We ran LDA on Bi-IV ((010) plane strained biaxially by -2.25%) and found that its N(E) within ~0.2 eV of EF is 0.528 states/eV per atom.

When rhombohedral MoSe₂ (R3̄m) (keeping the SnSe₂ lattice) is calculated with TASK, the N(E) within ~0.2 eV of EF is 0.710 states/eV per atom, the DOS spin polarization near EF is 98.73 % and the highest spin moment of any atom is 2.350 μB.

We ran r2SCAN+SOC on Ni3Sb2 (Ibam) (-1% biaxial strain in the (001) plane) and found that its N(E) within ~0.2 eV of EF is 0.461 states/eV per atom.

When CrB-type VB (Cmcm) is calculated with SCAN+rVV10, the N(E) within ~0.2 eV of EF is 0.283 states/eV per atom and the mean magnitude of the group velocity on the Fermi surface is 4.183 10⁵ m/s.

We ran r2SCAN on cubic AlTi₃ (Pm3̄n) (remark: doubtful) and found that its N(E) within ~0.2 eV of EF is 1.277 states/eV per atom.

We ran PBEsol on monoclinic ordered Ge₀.₇₅Sn₀.₂₅C (Pm) and found that its N(E) within ~0.2 eV of EF is 0.263 states/eV per atom.

We ran r2SCAN on tetragonal Sc₅SbBi₄ (I4/m) and found that its N(E) within ~0.2 eV of EF is 0.157 states/eV per atom.

We ran r2SCAN on trigonal Co₂N (P3̄1m) and found that its N(E) within ~0.2 eV of EF is 0.914 states/eV per atom.

We ran PBEsol on cubic NbO (Pm3̄m) ([001], [110] shear strain component = +4.5%) and found that its N(E) within ~0.2 eV of EF is 0.396 states/eV per atom, its strain-induced change in total energy is 8.850 meV/atom and its shear stress τ is 5.162 GPa.

We ran LDA on a free-standing 2D crystal of ZrTe₂ and found that its N(E) within ~0.2 eV of EF is 0.346 states/eV per atom.

We ran PBEsol on tetragonal Sc₂KRbP₂O (I4mm) and found that its N(E) within ~0.2 eV of EF is 0.202 states/eV per atom.

We ran PBEsol+D3(BJ) on rhombohedral CuCN₂ (R3̄m) (-4.5% [0001] uniaxial strain) and found that its N(E) within ~0.2 eV of EF is 0.473 states/eV per atom and its mean magnitude of the group velocity on the Fermi surface is 3.999 10⁵ m/s.

When Sc5Pb4 (C2/m) is calculated with HSE06, the N(E) within ~0.2 eV of EF is 0.520 states/eV per atom.

We ran TM on tetragonal Ir₃Ca₂As₄ (P4mm) (uniaxial ε_[001] = +1.5%, ε⊥ = 0) (remark: doubtful) and found that its N(E) within ~0.2 eV of EF is 0.407 states/eV per atom.

When orthorhombic Pt₅Rh (Cmmm) is calculated with HSEsol, the N(E) within ~0.2 eV of EF is 1.333 states/eV per atom, the G_VRH is 37.80 GPa, the VRH Young's modulus is 108.9 GPa, the Hill-averaged Poisson ratio is 0.440, the longitudinal sound velocity vl (polycrystalline) is 4.156 km s⁻¹ and the polycrystalline shear wave velocity is 1.356 km s⁻¹.

In the lab, Co0.75Mn0.25 (alloy, Fm-3m) shows an ordered moment of 0.6 μB (for Co, average moment). We ran PBEsol on MnCo3 (P63/mmc) (remark: doubtful: it relaxed to a cell whose proportions differ from the given one's by over 8%) and found that its N(E) within ~0.2 eV of EF is 1.296 states/eV per atom, its DOS spin polarization near EF is -39.73 % and its highest spin moment of any atom is 2.027 μB.